Within PET-MAD-S 1.6 (machine-learned potential), Pd₂AuAgSn (P3m1) is found to have an elastic stiffness coefficient c44 of 16.19 GPa, an isotropic Poisson ratio (VRH) of 0.419, a longitudinal wave speed cL in a polycrystal of 3.455 km s⁻¹, a polycrystalline transverse sound velocity of 1.289 km s⁻¹ and a θD from elastic constants of 163.2 K.

B2 MgAu (-2.4% strain along the [001] axis, no transverse cell relaxation) was studied in vdW-DF-cx, where its electronic density of states near the Fermi level (within about 0.2 eV) equals 0.270 states/eV per atom, its average Fermi velocity equals 13.14 10⁵ m/s, its Drude ħω_p (rms average over x, y and z) equals 8.902 eV, its intraband plasma energy for polarisation parallel to the basal plane equals 8.925 eV, its unscreened plasma frequency along c equals 8.856 eV and its mean ρ0 × λ over crystal directions equals 8.617 10⁻¹⁶ Ω m².

In the lab, unstrained InP (F-43m) shows a volume of 25.27 Å³/atom (diffraction). zinc-blende indium monophosphide (F4̄3m) (ε_[111] = -2%, uniaxial) was studied in LDA, where its volume per atom equals 24.8 Å³ per atom.

Experiment gives TiNiSn (F-43m) at ambient pressure a volume of 17.44 Å³/atom (diffraction). half-Heusler TiNiSn (F-43m) (at 7.5 GPa) was studied in MACE-MPA-0 (machine-learned potential), where its volume per atom equals 16.7 Å³ per atom.

cubic barium difluoride (P = 2.5 GPa) was studied in PBE, where its CBM effective mass equals 0.48 m₀.

Ga2AlP2Sb (I-4m2) was studied in PBEsol, where its polycrystalline transverse sound velocity equals 3.104 km s⁻¹ and its θD from elastic constants equals 362.4 K.

Cs₂PtC₂ (P3̄m1) was studied in HSE06@PBE, where its calculated lowest direct band-gap energy E_dir equals 2.073 eV.

Within WC, HfZr2NbN4 (P-6m2) is found to have a calculated band gap of 0.00 eV.

Experiment gives RhY (Pm-3m) a volume of 19.77 Å³/atom (diffraction). Within PBEsol, B2 RhY (Pm3̄m) is found to have a volume per atom of 19.4 Å³ per atom.

In the lab, unstrained Zn (hcp, P63/mmc) shows a resistivity of 6.1 μΩ cm (293 K). hcp zinc metal (+1.5% (112̄0) biaxial strain) was studied in r2SCAN, where its resistivity ρ at 300 K equals 11.4 micro-ohm cm.

SrSnGe (P-6m2) (on the lattice of SrAlGe) was studied in PBE, where its electronic density of states near the Fermi level (within about 0.2 eV) equals 0.566 states/eV per atom and its average Fermi velocity equals 6.528 10⁵ m/s.

HP3-silicon(IV) sulfide was studied in PBEsol, where its harmonic mean of the directional hole effective masses equals 1.029 m₀.

Within PBE, scandium trialuminide (Pm3̄m) (in the unit cell of ScPt₃) is found to have an electronic density of states near the Fermi level (within about 0.2 eV) of 0.289 states/eV per atom and an average Fermi velocity of 8.096 10⁵ m/s.

Measurements on unstrained ZnS (sphalerite, F-43m) find a Poisson's ratio of 0.29 (CVD material). Measurements on unstrained ZnS (zinc blende, F-43m) find a Young's modulus of 74.5 GPa. Measurements on unstrained ZnS (zincblende, F-43m) find a hole mass of 0.59 m_e (300 K). Measurements on unstrained ZnS (β, F-43m) find a shear modulus of 31.2 GPa. Within PBEsol, zinc-blende ZnS (F-43m) (+1.6% biaxial strain in the (001) plane) is found to have a harmonic mean of the directional hole effective masses of 0.350 m₀, a Voigt–Reuss–Hill shear modulus of 34.43 GPa, a polycrystalline Young's modulus (Hill) of 89.69 GPa, an E_strain of 2.222 meV atom⁻¹ and an isotropic Poisson ratio (VRH) of 0.303.

Within HSE06, antifluorite Li2S (Fm-3m) (at 1.5 GPa) is found to have a calculated band gap of 4.33 eV.

Measurements on Li3Sb (Fm-3m) find a band gap of 1.25 eV (β). Within PW91+SOC, trilithium antimonide (Fm3̄m) is found to have a calculated band gap of 0.56 eV.

Within LAK, SnAl2C2 (P-3m1) is found to have an electronic density of states near the Fermi level (within about 0.2 eV) of 0.229 states/eV per atom.

Experimentally, unstrained ZnO (P63mc) has a Young's modulus of 123.5 GPa (ceramic, pore-free) and a C11 of 207 GPa (300 K). Experimentally, unstrained ZnO (wurtzite, P63mc) has a shear modulus of 44 GPa (ceramic) and a C13 of 105 GPa. Experimentally, unstrained ZnO (zincite, P63mc) has a C12 of 121.1 GPa (single crystal, 298 K). Within PBEsol, wurtzite zinc monoxide (P6₃mc) (-0.5% (0001) biaxial strain) is found to have a Voigt–Reuss–Hill shear modulus of 39.05 GPa, a polycrystalline Young's modulus (Hill) of 107.8 GPa, an elastic stiffness coefficient c11 of 204.2 GPa, an elastic stiffness coefficient c12 of 129.1 GPa and an elastic stiffness coefficient c13 of 115.0 GPa.

Si2N2O (Cmc21) was studied in PET-OMat-S (machine-learned potential), where its isotropic average of the lattice thermal conductivity tensor at 300 K equals 71.09 W/mK and its isotropic average of the lattice thermal conductivity tensor at 300 K in the absence of isotopic disorder equals 72.18 W/mK.

In the lab, PtS (P42/mmc) at ambient pressure shows a band gap of 0.64 eV (thermal gap). Within HSE06@PBE, PtS (P42/mmc) (at 2.5 GPa) is found to have a calculated lowest direct band-gap energy E_dir of 1.715 eV.

In the lab, TiAl (L1_0, P4/mmm) at ambient pressure shows a density of 3.89 g/cm³. In the lab, TiAl (tetragonal P4/mmm) shows a = 2.826, c = 4.074 Å (phase in multiphase Dy-doped Ti-Al alloy, XRD Rietveld refinement). gamma-titanium monoaluminide (P = 6 GPa) was studied in PBEsol, where its a-axis lattice constant equals 2.753 Å, its unit cell dimension c equals 3.977 Å, its mass per unit volume equals 4.125 g/cm³, its average distance from each atom to its closest neighbor equals 2.753 Å, its d_min(Al–first shell) equals 2.753 Å and its longest center-to-vertex distance in the Al coordination polyhedron equals 2.783 Å.

Experiment gives unstrained SnS2 (P-3m1) a density of 4.5 g/cm³ (288 to 298 K). Experiment gives unstrained SnS2 (trigonal, P-3m1) a = 3.64, c = 5.87 Å. 2H-stannic sulfide (-0.75% (0001) biaxial strain) was studied in PBE+D3(BJ) (remark: doubtful: the cell may not be fully relaxed), where its unit cell dimension c equals 5.833 Å, its mass per unit volume equals 4.535 g/cm³ and its (0001) out-of-plane strain equals 0.887 %.

Within HSE03, YScGa₂N₄ (P4mm) (in the unit cell of YScIn₂N₄) is found to have a calculated band gap of 0.91 eV.

Within GFN1-xTB (tight binding), B₄PN₃ (Cm) is found to have a Vickers hardness (empirical model) of 35.35 GPa, a longitudinal wave speed cL in a polycrystal of 13.58 km s⁻¹, a polycrystalline transverse sound velocity of 8.488 km s⁻¹ and a θD from elastic constants of 1427 K.